Within PBEsol, a neutral vacant indium site in ordered In$_{0.25}$Al$_{0.75}$N [P3m1] (supercell size: 32 atoms) (remark: doubtful: the moment doesn't fit the electron count, so bands are partly filled on this k-mesh) is found to have a computed largest energy gap near the Fermi level of 1.121 eV and a computed occupied-unoccupied gap of 0.000 eV.

The (110) face of AuPt [P4/mmm] (12.1 Å thick film) was studied in optB88-vdW (remark: doubtful: it includes the strain energy of another functional's geometry), where its surface energy equals 1.6 J m-2.

Within PBEsol, an isolated sheet of Pt$_{4}$S$_{4}$Se$_{3}$Te (remark: doubtful) is found to have an EA of 5.0 eV.

Neutral iridium on the rhenium site (site 1 of 2) in IrRe$_{3}$ [I4/mmm] (supercell size: 32 atoms) was studied in r2SCAN, where its average displacement of first-nearest-neighbor atoms away from the defect site equals 0.005 Å and its maximum atomic displacement in the host lattice equals 0.019 Å.

A (010)-oriented film of HfNi (thickness ~15 Å, Ti replacing the outermost Hf atoms) was studied in PW91, where its computed E$_{g}$ equals 0.0 eV.

The (001) face of AlN$_{3}$Sc$_{2}$ [Immm] (13.9 Å thick film) was studied in PBE, where its average distance from each atom to its closest neighbor equals 2.108 Å, its slab thickness d between the centres of the outermost atoms equals 12.09 Å and its shortest interatomic distance equals 1.978 Å.

A titanium-on-niobium substitution in rhombohedral KNbO$_{3}$ [R3m] (site fraction 1/7) was studied in r2SCAN (remark: doubtful: it includes the strain energy of another functional's geometry), where its substitutional energy equals 1.2 eV.

An isolated sheet of Cl$_{2}$HfP$_{2}$Zr [Pm] (1 monolayer) was studied in PBE+D3(BJ), where its formation energy from the elements equals -1.1 eV atom⁻¹.

The (010) face of orthorhombic Br$_{3}$CsPb (4.5 Å thick film) was studied in PBEsol, where its ionisation energy equals 6.3 eV. In the lab, Br3CsPb (Pnma) shows an ionisation energy of 5.8 eV (film).

Within r2SCAN, a neutral vacant tantalum site (site 1 of 2) in C$_{5}$HfTa$_{4}$ [Immm] (supercell size: 30 atoms) is found to have a DOS within ~0.4 eV of E$_{F}$ of 0.237 states/eV per atom.

Within PBE, a neutral Ga-on-In antisite (site 3 of 3) in InGaAs2 [Amm2] (32-atom cell, from the pure elements) is found to have a defect formation energy of -0.2 eV.

Within rSCAN, TaWMo [I4mm] is found to have a DOS within ~0.4 eV of E$_{F}$ of 0.416 states/eV per atom.

Within PBEsol, GaLiSSe [Cm] is found to have a v$_{t}$ (polycrystal) of 2.108 km/s and a Debye temperature from elastic constants of 252.9 K.

Within SevenNet-0 (machine-learned potential), Cd$_{4}$LaNaP$_{4}$ [P2/m] (remark: without LO-TO splitting) is found to have a highest-frequency Γ mode without LO–TO splitting of 279 1/cm.

A neutral Nb vacancy in BaSrNb2O6 [Fm-3m] (30-atom cell) was studied in PBE, where its average displacement of first-nearest-neighbor atoms away from the defect site equals 0.158 Å and its maximum atomic displacement in the host lattice equals 0.467 Å.

Within r2SCAN, a carbon-on-nitrogen substitution in AlBNP [Pmm2] (C doping level: 12.5%) (remark: doubtful: the cells may differ in a second way, such as a distortion that only some of them made, so their differences needn't come from the stated change) is found to have a unit-cell edge length a of 2.788 Å, a b-axis lattice constant of 3.313 Å, a cell parameter along the c axis of 4.883 Å, an average of the 2 shortest interatomic distances from the doping site of 1.648 Å and a change in average atomic volume of 1.173 %.